First-principles data

At the PBE level, a neutral Va_Se center (site 2 of 4) in ordered Cd0.75Zn0.25Se [P3m1] (32-atom simulation cell) shows a mean outward displacement of first-shell atoms from the defect site of -0.020 angstrom and a displacement d_max of the most displaced host atom of 0.940 angstrom.
According to LDA, a (001) slab of SnBa2O4 (thickness ≈ 13 Å, Pb substituted for the outermost Ba) has an average nearest-neighbor distance of 2.202 angstrom and a substituent–host NN distance in the slab of 2.722 angstrom.
According to RPBE, the (110) surface of TiGeSi [F222] (8.5 Å film) has a WF of 3.88 eV.
According to PBE, ordered In0.5Ga0.5Bi(001) [P42/nmc] (film thickness 14.8 Å) has a WF of 4.41 eV.
At the WC level, InGaSbBi [R3m] (remark: doubtful: it includes the strain energy of another functional's geometry) shows a formation energy from the elements of 0.00 eV/atom.
According to PBE, ordered CdSe0.4Te0.6 [I-4m2] has a lattice parameter along the a axis of 4.574 angstrom and a cell parameter along the c axis of 32.08 angstrom.
According to PET-OMat-S+D3(BJ) (machine-learned potential), a neutral Va_Al center in Ti2AlCuO6 [R3] (supercell size: 40 atoms, reference: pure elements) has a defect formation energy of 6.49 eV.
According to LDA, ordered Mg0.5Zn0.5O [R3m] has a calculated min. direct gap of 1.436 eV. Experimentally, Mg0.5Zn0.5O (alloy, P63mc) has a band gap of 4.5 eV (film).
According to RPBE, CoRuAl2 [P4/mmm] (remark: doubtful: it includes the strain energy of another functional's geometry) has a formation energy from the elements of -0.59 eV/atom.
At the BLYP level, La4AgAuCu2Se8 [P2] (remark: doubtful: it includes the strain energy of another functional's geometry) shows an alloy formation enthalpy from the Pma2 parent compounds La2AuCuSe4 and La2AgCuSe4 of 0.550 meV/atom.
According to optB88-vdW, the (11-20) surface of CsSbF6 [R-3] (11.3 Å film) has a surface formation energy of 0.24 J m-2.
According to LDA, the (100) surface of Ir4Pd [C2/m] (7.9 Å film) has a N(E) within ~0.2 eV of EF of 1.320 states/eV per atom.
According to HSE06@PBE, a 2D sheet of β-InSe [P63/mmc] (2-layer stack) has a calculated VBM–CBM gap of 1.69 eV. In the lab, bulk InSe (P63/mmc) shows a band gap of 1.34 eV (12 K, photoluminescence).
At the LDA level, C49 TiSi2 [Cmcm] shows a V/N of 13.6 Å³/atom. Experimentally, TiSi2 (Fddd) has a volume of 14.14 Å³/atom (diffraction).
At the SevenNet-0 (machine-learned potential) level, Al5PAs4 [I-4] shows a modulus of rigidity (Hill average) of 36.62 GPa, an isotropic Young's modulus in the Voigt–Reuss–Hill (VRH) scheme of 94.54 GPa, a single-crystal elastic constant C11 of 117.3 GPa, a single-crystal elastic constant C12 of 51.50 GPa, a single-crystal elastic constant C13 of 57.65 GPa and a single-crystal elastic constant C33 of 110.2 GPa.
According to rev-vdW-DF2, a 2D sheet of SnGeSeTe [Pmc21] (1 layer thick) has an average nearest-neighbor distance of 2.720 angstrom, a distance between the outermost atomic planes of 2.780 angstrom, a lattice parameter along the a axis of 4.201 angstrom and a b-axis lattice constant of 4.660 angstrom.
According to LDA, ordered Sr0.25Ca0.75 [Pm-3m] has an incompressibility of 23 GPa.
According to PBE+D3(BJ), the (110) face of diamond (C) (slab thickness 3.8 Å, H-passivated) has a valence band maximum below the vacuum level of 3.86 eV.
According to PBEsol, HfSiC2(11-20) [R3m] (film thickness 9.8 Å) has a calculated min. direct gap of 0.949 eV.
At the rev-vdW-DF2 level, a neutral Va_S center (site 3 of 3) in ordered MoS1.5Se0.5 [P-3m1] (supercell size: 36 atoms, reference: pure elements) (remark: doubtful: it includes the strain energy of another functional's geometry) shows a defect formation energy of 3.36 eV.
According to PET-MAD-S 1.6 (machine-learned potential), SnAlY2Ge2(100) [C2/m] (film thickness 20.8 Å) has a surface formation energy of 1.28 J m-2.
At the r²SCAN level, CdLi [R-3m] shows a N(E) within ~0.4 eV of EF of 0.330 states/eV per atom.
According to PET-OMAD-S+D3(BJ) (machine-learned potential), Zn3MgS2Te2(11-20) [P3m1] (film thickness 10.4 Å) has a surface formation energy of 0.56 J m-2.
According to RPBE, a neutral H_i center in NiCo3Si8 [Cmmm] (24-atom simulation cell) has a N(E) within ~0.4 eV of EF of 0.211 states/eV per atom.